DFT results

## rocksalt lanthanum monoselenide in #225
r2SCAN+rVV10 results
average volume per atom: 28.1 Å³ per atom
experiment: volume 27.60 Å³/atom (diffraction)